r2SCAN gives the neutral C interstitial in tetragonal WSi2 [I4/mmm] (27-atom supercell) a density of states within about 0.4 eV of the Fermi level of 0.134 states/eV per atom.
PET-OMat-S (machine-learned potential) gives rhombohedral PtCoO2 [R-3m] a volume of 10.5 Å³ per atom.
optB88-vdW gives the (11-20) face of L11 NiCu (slab thickness = 6.2 Å) a density of states within about 0.2 eV of the Fermi level of 1.265 states/eV per atom.
PBEsol predicts that Sb at the Se position in tetragonal Li4SrSe2Br2 [P4/mmm] (1/8 substitution) has a substitution energy of 3.29 eV.
LDA predicts that Ge at the Si position in tetragonal ordered MgSn0.5Si0.5N2 [I-4] (1/4 substitution) has a substitution energy of 2.42 eV.
BLYP predicts that the (10-10) face of hexagonal LuS [P63/mmc] (slab thickness = 9.4 Å) has a density of states at the Fermi level of 0.640 states/eV per atom.
r2SCAN predicts that lonsdaleite (C) [P63/mmc] has a lattice constant a of 2.503 Å and a lattice constant c of 4.169 Å. Measurements on it find a = 2.49, c = 4.144 Å (diffraction).
r2SCAN gives triclinic Y5In3O12 [P1] a density of 6.112 g/cm³, a mean distance to the nearest neighbour of 2.181 Å, a lattice constant a of 5.626 Å, a lattice constant b of 5.808 Å, a lattice constant c of 8.158 Å and a mean distance from In to its 6 nearest neighbours of 2.192 Å.
LDA predicts that Ge at the As position (next to 1 B) in trigonal Al2BAs3 [P3m1] (1/12 substitution) has a calculated gap between filled and empty levels of 0.000 eV.
LDA gives the (100) surface of CoNiSi4 [P4/nmm] (3.8 Å film) a work function of 4.91 eV.
LDA gives the (100) face of tetragonal Li3SbO4 [I4/mmm] (slab thickness = 6.2 Å) an electron affinity of 4.63 eV.
PBEsol predicts that the (101) face of tetragonal RhPb2 [I4/mcm] (slab thickness = 4.4 Å) has a calculated band gap of 0.00 eV. Measurements on bulk RhPb2 (C16, I4/mcm) find a band gap of 0 eV (a metal, no gap).
PBEsol predicts that Sb at the Sn position in rhombohedral SnCSi6 [R3m] (1/4 substitution) has a lattice constant a of 7.484 Å, a lattice constant c of 9.230 Å, a mean distance from the doped site to its 4 nearest neighbours of 2.459 Å and a change in volume per atom of -0.006 %.
PBEsol gives a neutral vacant Sc site (site 3 of 3) in monoclinic YSc3InN5 [Cm] (30-atom supercell) (remark: doubtful) a net spin moment of the cell of 0.246 μB and a largest spin moment on one atom of 0.028 μB.
PBEsol gives the (100) face of orthorhombic ordered Hf0.5Zr0.5As2 [Pmn21] (slab thickness = 5.5 Å) a mean distance to the nearest neighbour of 2.678 Å, a distance between the film's outermost nuclei of 4.211 Å and a shortest distance between two atoms of 2.614 Å.
PBE predicts that the (100) surface of rutile VO2 [P42/mnm] (11.3 Å film) has a net magnetic moment of 0.33 μB per atom.
LDA gives the (101) face of tetragonal Zr2Si [I4/mcm] (slab thickness = 8.2 Å) a density of states within about 0.2 eV of the Fermi level of 0.872 states/eV per atom.
vdW-DF-C09 predicts that a 2D form of rhombohedral Bi2Te3 [R-3m] (1L) has a formation energy of -0.14 eV per atom.
PBEsol predicts that trigonal MgGeN2 [P3m1] (remark: doubtful) has a formation energy of -0.45 eV per atom.
RPBE gives the (001) face of tetragonal GeO2 [I41/amd] (slab thickness = 4.6 Å) a work function of 6.43 eV. Experiment gives GeO2 (rutile, P42/mnm) a work function of 5.5 eV.
mBJ predicts that monoclinic Mg2HgZn3O6 [C2] has a mean electron effective mass of 0.38 electron masses.
PBEsol gives Re2SbS2 [P21/m] a formation energy of -0.18 eV per atom.
PBEsol gives the (11-20) surface of CoPd [P-6m2] (6.6 Å film) a work function of 4.67 eV.
PBE predicts that the (001) surface of Ti2NbCN2 [Immm] (13.7 Å film) has a density of states within about 0.2 eV of the Fermi level of 0.441 states/eV per atom.